First-principles data

PET-OMAD-S (machine-learned potential) gives Zn2HgTe3 (space group P3m1, #156) (remark: without LO-TO splitting) a highest zone-center phonon frequency of 184 cm⁻¹.

DFT-PBEsol predicts that AgCNS (space group Pnnm) has a volume of 20 Å³ per atom. In the lab, it shows a volume of 20.16 Å³/atom (diffraction).

PET-MAD-S 1.6 (machine-learned potential) predicts that calcite-type GaBO3 (space group R-3c) (+0.8% uniaxial strain along [0001]) has a volume of 9 Å³ per atom. In the lab, unstrained GaBO3 (R-3c) shows a volume of 8.53 Å³/atom (100 K, diffraction).

DFT-r2SCAN predicts that ordered SrSe0.25S0.75 (space group Cmmm, #65) has a volume of 28 Å³ per atom.

SevenNet-0 (machine-learned potential) gives HgNaLiF6 (space group P312, #149) (remark: doubtful: it relaxed to a cell whose proportions differ from the given one's by over 8%; without LO-TO splitting) a highest zone-center phonon frequency of 321 cm⁻¹.

HSE06+D3(BJ) predicts that Sn2ZrS4Se2 (space group P3m1, #156) (+3% uniaxial strain along [11-20]) has a calculated smallest direct gap of 1.835 eV, an energy relative to the unstrained cell of 7.376 meV/atom and a uniaxial stress, positive in tension of 3.409 GPa.

DFT-r2SCAN gives D019 SnFe3 (space group P63/mmc, #194) (+2.4% biaxial strain in the (0001) plane, other dimensions held) (remark: without LO-TO splitting) a highest zone-center phonon frequency of 254 cm⁻¹.

r²SCAN+rVV10 predicts that GeSc2Te4 (space group R-3m, #166) (+1.5% biaxial strain in the (0001) plane) has an energy relative to the unstrained cell of 3.567 meV/atom and a mean in-plane stress, positive in tension of 1.282 GPa.

DFT-r2SCAN predicts that CsKAuBi (space group Ama2) has a formation energy of -0.5 eV per atom.

DFT-HSE06 predicts that ZnMg2Ba3 (space group P4/mmm, #123) (remark: without LO-TO splitting) has a highest zone-center phonon frequency of 149 cm⁻¹.

DFT-r2SCAN gives Y2Pt3PdZn2 (space group P3m1) a volume of 19 Å³ per atom.

DD-r²SCANH+SOC gives AlGeTe3 (space group P-31m, #162) a calculated band gap of 1.5 eV.